Volume: theory against experiment

CsCe2Br7 (Pnma). Calculations give 37.46 Å³/atom with r2SCAN+U. Measurements give 35.85 Å³/atom (200 K, diffraction).

VSb2O5 (C2/c). Calculations give 17.2 Å³/atom with PBE. Experiment gives 14.76 Å³/atom (diffraction).

CAsON2S2F5 (P21/c). Calculations give 14.09 Å³/atom with r2SCAN+D3(BJ), 14.87 Å³/atom with r2SCAN and 15.59 Å³/atom with vdW-DF. In the lab it is 14.87 Å³/atom (diffraction).

pyrochroite Mn(OH)2 (P-3m1). Calculations give 8.97 Å³/atom with r2SCAN+U, 8.87 Å³/atom with r2SCAN and 8.75 Å³/atom with r2SCAN+U+rVV10. In the lab it is 8.20 Å³/atom (300 K, diffraction).

Sm2O2Te (I4/mmm). Calculations give 20.5 Å³/atom with r2SCAN, 19.76 Å³/atom with PBEsol and 20.72 Å³/atom with PBE. Measurements give 20.23 Å³/atom (diffraction).

BaTm2Te4 (Pnma). Calculations give 34.9 Å³/atom with r2SCAN and 34.26 Å³/atom with r2SCAN+rVV10. Experiment gives 34.16 Å³/atom (diffraction).

Cs2CrF6 (Fm-3m). Calculations give 21.53 Å³/atom with BLYP, 19.87 Å³/atom with r2SCAN and 19.59 Å³/atom with PBEsol. Measurements give 20.40 Å³/atom (diffraction).

Nd2SnS5 (Pbam). Calculations give 22.12 Å³/atom with r2SCAN and 22.36 Å³/atom with PBE. In the lab it is 21.40 Å³/atom (293 K, diffraction).

Li2ZnSn (Fm-3m). Calculations give 16.72 Å³/atom with r2SCAN. Experiment gives 18.38 Å³/atom (diffraction).

rock-salt MgS (Fm-3m). Calculations give 17.86 Å³/atom with PBE, 17.53 Å³/atom with HSE06 and 17.09 Å³/atom with LDA. In the lab it is 17.61 Å³/atom (diffraction).

PdC4N2H6Br2 (P21/c). Calculations give 14.26 Å³/atom with r2SCAN+rVV10. Measurements give 14.79 Å³/atom (173 K, diffraction).

Pr12Pt7In (I4/mcm). Calculations give 27.21 Å³/atom with r2SCAN. Experiment gives 25.96 Å³/atom (diffraction).

Rb3NaBe2F8 (P-3m1). Calculations give 16.14 Å³/atom with PBE, 15.62 Å³/atom with HSE06 and 15.09 Å³/atom with r2SCAN. Experiment gives 15.75 Å³/atom (diffraction).

Na3Mg2P5O16 (P2/c). Calculations give 12.68 Å³/atom with r2SCAN. Measurements give 12.68 Å³/atom (diffraction).

Ga2RhC4O4Cl7 (P-1). Calculations give 21.89 Å³/atom with r2SCAN+rVV10. Measurements give 22.90 Å³/atom (diffraction).

D022 NbNi3. Calculations give 11.89 Å³/atom with PBEsol, 11.94 Å³/atom with HSE06 and 12.39 Å³/atom with PBE. Experiment gives 12.14 Å³/atom (diffraction).